Compound; Symmetry; System; Functional; Remark; Result; experiment
IrGeSe; P-1; -; HSE06; -; "computed largest E_g near the Fermi energy 1.441 eV; computed gap between the highest occupied and lowest unoccupied levels 1.441 eV"; -
MnK2Cl6; Fm-3m; -; RS-DDH; -; "computed largest E_g near the Fermi energy 2.700 eV; computed gap between the highest occupied and lowest unoccupied levels 2.700 eV; largest local spin magnetic moment μ_spin 3.291 μB"; -
half-Heusler IrTiAs; -; phosphorus substituting for arsenic, 1-in-16 replacement; r2SCAN-L; -; "computed largest E_g near the Fermi energy 1.050 eV; computed gap between the highest occupied and lowest unoccupied levels 1.050 eV"; -
thortveitite-type Ca2As2O7; C2/m; -; HSE06; -; "computed largest E_g near the Fermi energy 5.759 eV; computed gap between the highest occupied and lowest unoccupied levels 5.759 eV"; -
NiAs-type MgTe; P6_3/mmc; gold substituting for magnesium, 1-in-24 replacement; optB86b-vdW; -; "computed largest E_g near the Fermi energy 0.609 eV; computed gap between the highest occupied and lowest unoccupied levels 0.000 eV"; undoped MgTe (F-43m): band gap 3.67 eV (2 K)
Sc4C3; I-43d; -; HSE06; -; "computed largest E_g near the Fermi energy 1.049 eV; computed gap between the highest occupied and lowest unoccupied levels 1.049 eV"; -
TlSe-type GaInTe2; -; iodine substituting for tellurium, 1-in-16 replacement; HSE06; -; "computed largest E_g near the Fermi energy 0.294 eV; computed gap between the highest occupied and lowest unoccupied levels 0.000 eV"; -
Zn2MgO3; Amm2; neutral magnesium-site vacancy (site 2 of 2), periodic cell with 24 atoms; HSE06; doubtful: the moment doesn't fit the electron count, so bands are partly filled on this k-mesh; "computed largest E_g near the Fermi energy 1.714 eV; computed gap between the highest occupied and lowest unoccupied levels 0.000 eV; total spin moment m_s of the cell 1 μB; largest local spin magnetic moment μ_spin 0.547 μB"; Zn2MgO3 (alloy, P63mc): band gap 3.99 eV (film, optical transmission)
half-Heusler FeTiTe; -; neutral antisite tellurium on the iron sublattice, periodic cell with 48 atoms; CAM-B3LYP; -; "computed largest E_g near the Fermi energy 3.612 eV; computed gap between the highest occupied and lowest unoccupied levels 3.612 eV"; -
GaIn7Se6S2; P3m1; -; HSE06+D3(BJ); -; "computed largest E_g near the Fermi energy 1.239 eV; computed gap between the highest occupied and lowest unoccupied levels 1.239 eV"; -
Al4AsSb3; P3m1; -; HSE06; -; "computed largest E_g near the Fermi energy 1.003 eV; computed gap between the highest occupied and lowest unoccupied levels 1.003 eV"; -
Cd4CsP3; P4/mmm; neutral hydrogen in an interstitial position, periodic cell with 32 atoms; AM05; -; "computed largest E_g near the Fermi energy 0.464 eV; computed gap between the highest occupied and lowest unoccupied levels 0.000 eV"; -
AuRbI4O12; C2; tin substituting for iodine (site 1 of 2), 1-in-8 replacement; r2SCAN; -; "computed largest E_g near the Fermi energy 1.009 eV; computed gap between the highest occupied and lowest unoccupied levels 0.000 eV"; undoped AuRbI4O12 (C2): band gap 2.5 eV
In6AlP5Sb2; P1; As substituting for Sb (site 1 of 2), 1 in 4; r2SCAN+D3(BJ); -; "computed largest E_g near the Fermi energy 0.587 eV; computed gap between the highest occupied and lowest unoccupied levels 0.587 eV"; -
orthorhombic SiP2; Pnma; -; DD-RSH-CAM; -; "computed largest E_g near the Fermi energy 1.977 eV; computed gap between the highest occupied and lowest unoccupied levels 1.977 eV"; optical gap 2.06 eV (5.5 K, A-exciton photoluminescence)
AuRbS2O8; P-1; -; HSE06; -; "computed largest E_g near the Fermi energy 3.654 eV; computed gap between the highest occupied and lowest unoccupied levels 3.654 eV"; -
PdMgF6; R-3; sodium substituting for magnesium, 1-in-4 replacement; r2SCAN; -; "computed largest E_g near the Fermi energy 2.067 eV; computed gap between the highest occupied and lowest unoccupied levels 0.000 eV"; -
HfSe3; P2_1/m; carbon substituting for selenium (site 1 of 3), 1-in-24 replacement; PBEsol0; -; "computed largest E_g near the Fermi energy 1.547 eV; computed gap between the highest occupied and lowest unoccupied levels 1.547 eV"; undoped HfSe3 (ZrSe3 type, P21/m): optical gap 1.02 eV (diffuse reflectance spectroscopy)
NbCrSr2O6; C2/m; neutral native oxygen interstitial, periodic cell with 30 atoms; r2SCAN; not the ground state; "computed largest E_g near the Fermi energy 1.572 eV; computed gap between the highest occupied and lowest unoccupied levels 1.572 eV"; undoped NbCrSr2O6 (Fm-3m): band gap 2.36 eV (diffuse reflectance)
Au2Cs3I; P4/mmm; -; DD-RSH-CAM; -; "computed largest E_g near the Fermi energy 2.389 eV; computed gap between the highest occupied and lowest unoccupied levels 2.389 eV"; -
Zn6MgSe5Te2; R3m; neutral zinc-site vacancy (site 2 of 6), periodic cell with 42 atoms; HSE06; doubtful: the moment doesn't fit the electron count, so bands are partly filled on this k-mesh; "computed largest E_g near the Fermi energy 0.655 eV; computed gap between the highest occupied and lowest unoccupied levels 0.000 eV; total spin moment m_s of the cell 0.500 μB; largest local spin magnetic moment μ_spin 0.123 μB"; -
Cu2GeO3; Cc; -; HISS; -; "computed largest E_g near the Fermi energy 2.640 eV; computed gap between the highest occupied and lowest unoccupied levels 2.640 eV"; -
Ga4InAs4Sb; Cm; neutral gallium-site vacancy (site 3 of 4), periodic cell with 30 atoms; HSE06; -; "computed largest E_g near the Fermi energy 0.673 eV; computed gap between the highest occupied and lowest unoccupied levels 0.000 eV"; -
pyrochlore Ca2Sb2O7; -; phosphorus substituting for antimony, 1-in-8 replacement; r2SCAN; doubtful; "computed largest E_g near the Fermi energy 0.522 eV; computed gap between the highest occupied and lowest unoccupied levels 0.522 eV"; Ca2Sb2O7 (Imma): optical gap 4.5 eV (from a Tauc plot, at an unstated temperature, by diffuse reflectance, on a powder)
MnVRb2F6; Fm-3m; -; HSE06; -; "computed largest E_g near the Fermi energy 3.538 eV; computed gap between the highest occupied and lowest unoccupied levels 3.538 eV; largest local spin magnetic moment μ_spin 4.258 μB"; -
SnHgCu2S2Se2; C2; neutral antisite tin on the mercury sublattice, periodic cell with 32 atoms; r2SCANh; -; "computed largest E_g near the Fermi energy 0.457 eV; computed gap between the highest occupied and lowest unoccupied levels 0.457 eV"; -
Al3Ga2In3P8; Pm; neutral native phosphorus interstitial, periodic cell with 32 atoms; r2SCAN+D3(BJ)-ATM; doubtful; computed largest E_g near the Fermi energy 0.351 eV; -
calcium titanate-type Al2MgO4; -; phosphorus substituting for magnesium, 1-in-10 replacement; HSE06; -; "computed largest E_g near the Fermi energy 2.800 eV; computed gap between the highest occupied and lowest unoccupied levels 2.800 eV; total spin moment m_s of the cell 1 μB; largest local spin magnetic moment μ_spin 0.267 μB"; -
Ti5Pt5Ge2Si3; Imm2; Hf substituting for Ti (site 1 of 3), 20% Hf; evGW0@r2SCAN; -; "computed largest E_g near the Fermi energy 1.555 eV; computed gap between the highest occupied and lowest unoccupied levels 1.555 eV"; -
Ba3Ti2SnO9; Cmm2; neutral Sn-on-Ti antisite, 30-atom cell; HSE06; -; "computed largest E_g near the Fermi energy 4.439 eV; computed gap between the highest occupied and lowest unoccupied levels 4.439 eV"; -
Ge6S3Se2Te; Cm; -; mTASK; -; "computed largest E_g near the Fermi energy 0.683 eV; computed gap between the highest occupied and lowest unoccupied levels 0.683 eV"; -
Ti2VO6; P42/mnm; neutral O vacancy (site 1 of 2), 36-atom cell; HSE06; doubtful; computed largest E_g near the Fermi energy 0.923 eV; -